Task: estimate the PBE result for a (110) slab of ScAg (~12 Å thick).
Answer: E_vac − EF 3.60 eV

Task: estimate the PET-OMAD-S (machine-learned potential) result for Sb4S3Te3 (C2/m).
Answer: VRH shear modulus G 15.85 GPa, isotropic Young's modulus in the Voigt–Reuss–Hill (VRH) scheme 39.81 GPa, Poisson's ratio (Voigt–Reuss–Hill average) 0.256, longitudinal wave speed cL in a polycrystal 2.898 km s⁻¹, polycrystalline shear wave velocity 1.659 km s⁻¹ and Debye temperature ΘD from the average sound velocity 181.0 K

Task: estimate the LAK result for As_{P} (next to 6 Os and 3 Zr) in ZrOsP (P31m, trigonal) (1/9 substitution) (remark: doubtful: it includes the strain energy of another functional's geometry).
Answer: substitution energy E_sub 0.89 eV

Q: What does WC give for Li2PdGa (F-43m, cubic)?
A: The DOS within ~0.2 eV of EF is 0.358 states/eV per atom and the mean Fermi speed is 8.595 10⁵ m/s.

Task: estimate the PET-OMat-S (machine-learned potential) result for the (110) surface of SnHfO4 (I4_1md, tetragonal) (4.8-Å-thick slab).
Answer: E_surf 1.15 J m⁻²

Task: estimate the LDA result for the (110) surface of AgCoAl (I4mm, tetragonal) (12.2-Å-thick slab).
Answer: E_vac − EF 4.88 eV

Task: estimate the PBE result for N_{O} (next to 1 Ti) in Ba2ZrTiO6 (P4mm, tetragonal) (1/24 substitution).
Answer: computed max. energy gap near EF 1.755 eV and computed E_gap (HOMO-LUMO) 0.000 eV
In the lab, undoped Ba2ZrTiO6 (alloy, Pm-3m) shows a band gap of 3.3 eV (diffuse reflectance).

Task: estimate the PBE result for a (11-20) slab of GaAlPSb (~8 Å thick, indexed on the ordered crystal's axes, outermost Sb replaced by Bi).
Answer: average nearest-neighbour interatomic distance 2.446 angstrom, thickness t measured between outermost atomic centres 7.557 angstrom and minimum distance d_min from a substitution site to any atom in the rest of the slab 2.707 angstrom

Task: estimate the LDA result for the (110) surface of zinc-blende aluminium phosphide (3.9-Å-thick slab).
Answer: electron affinity (EA) 3.84 eV

Q: What does PBE+D3(BJ) give for Ga_{Ge} in GeSi4C5 (I-4, tetragonal) (1/4 substitution) (remark: doubtful: it includes the strain energy of another functional's geometry)?
A: The substitution energy E_sub is 1.16 eV.

Q: What does vdW-DF give for the (11-20) surface of CdZn2S2Se (P3m1, trigonal) (5.9-Å-thick slab)?
A: The computed direct band gap is 2.266 eV.

Q: What does r2SCAN give for Cu2NiO4 (Imma, orthorhombic)?
A: The DOS within ~0.4 eV of EF is 0.624 states/eV per atom.

Task: estimate the PBE+D4 result for the (010) surface of In2GaAlN4 (Cm, monoclinic) (8.4-Å-thick slab).
Answer: electron affinity (EA) 4.55 eV

Q: What does PET-OMAD-S (machine-learned potential) give for a neutral In interstitial in InAl2Sb3 (P3m1) (36-atom cell, from the pure elements)?
A: The E_f is 1.22 eV.

Q: What does AM05 give for Hf_{La} in lanthanum hexaboride (LaB6) (Pm-3m, cubic) (1/4 substitution) (remark: doubtful: it includes the strain energy of another functional's geometry)?
A: The substitution energy E_sub is 4.07 eV.

Q: What does HSE06@PBE give for neutral Xe_{i} in lithium chloride (LiCl) (Immm, orthorhombic) ((110)-oriented, in-plane biaxial strain of -2%, supercell size 32 atoms)?
A: The computed max. energy gap near EF is 6.336 eV and the computed E_gap (HOMO-LUMO) is 6.336 eV.
In the lab, undoped LiCl (phase not stated) shows a band gap of 9.4 eV (minimum gap).

Q: What does SevenNet-0 (machine-learned potential) give for neutral Se_{Sn} in HfSnS3Se (P3m1, trigonal) (24-atom cell, μi = μi(pure element)) (remark: doubtful: it includes the strain energy of another functional's geometry)?
A: The E_f is 2.21 eV.

Task: estimate the PBE result for NaLiH2 (P4/mmm, tetragonal).
Answer: average electronic part of the relative permittivity 3.481

Q: What does r2SCAN+rVV10 give for a sheet of AuI (P42/ncm) (1 layer)?
A: The effective mass of electrons is 1.22 m₀.

Q: What does PBE give for the (001) surface of titanium mononitride (TiN) (4.2-Å-thick slab)?
A: The DOS within ~0.2 eV of EF is 0.576 states/eV per atom.

Task: estimate the PBE result for the (110) surface of diamond cubic tin (7.0 Å layer with hydrogen surface passivation).
Answer: film thickness t between the outermost non-hydrogen atom centers 4.572 angstrom and shortest distance between non-H atoms 2.847 angstrom

Task: estimate the r2SCAN result for Si substituting for Sb (site 2 of 4) in Ga3Al3As2Sb4 (P1) (1 in 8).
Answer: substitution energy E_sub 0.98 eV

Task: estimate the HSE06@PBE result for neutral v_{Ge} in a sheet of SnGeS4 (supercell size: 24 atoms).
Answer: computed E_gap (HOMO-LUMO) 1.542 eV, net spin magnetisation per cell 2 Bohr magnetons and maximum spin magnetic moment on a single atom 0.314 Bohr magnetons

Q: What does r2SCAN+D3(BJ) give for Ga4Te2SeS (Cm, monoclinic)?
A: The mean Se–neighbor distance (3 nearest neighbors) is 2.468 angstrom and the mean Te–neighbor distance (3 nearest neighbors) is 2.638 angstrom.

Q: What does HSE06@PBE give for a sheet of SnCdSSe (R3m) (2 layers)?
A: The computed bandgap energy is 1.20 eV.

Task: estimate the PBE result for N_{O} (site 2 of 2) in GeSiO4 (C222_1, orthorhombic) (6.25% N substitution).
Answer: net spin magnetisation per cell 1 Bohr magnetons

Q: What does GW (G0W0 from PBE) give for K3TaO8 (I-42m, tetragonal)?
A: The computed bandgap energy is 6.26 eV.

Q: What does r2SCAN+rVV10 give for neutral H_{i} in W2SSeTe2 (P3m1, trigonal) (supercell size: 24 atoms)?
A: The greatest distance moved by any host atom is 0.041 angstrom.

Task: estimate the LDA result for CoNiTe4 (P-3m1).
Answer: computed bandgap energy 0.00 eV

Q: What does PBEsol give for the (11-20) surface of NbSiC2 (R3m, rhombohedral) (6.4-Å-thick slab)?
A: The E_surf is 1.93 J m⁻².

Task: estimate the PBEsol result for the (001) surface of rock-salt TaC (Fm-3m) (8.9 Å film).
Answer: E_surf 1.83 J m⁻²
Measurements on TaC (phase not stated) find a mean surface energy of 1.29 J/m² (1373 K).

Task: estimate the WC result for NbMo (Cmmm, orthorhombic).
Answer: DOS within ~0.2 eV of EF 0.625 states/eV per atom and mean Fermi speed 7.527 10⁵ m/s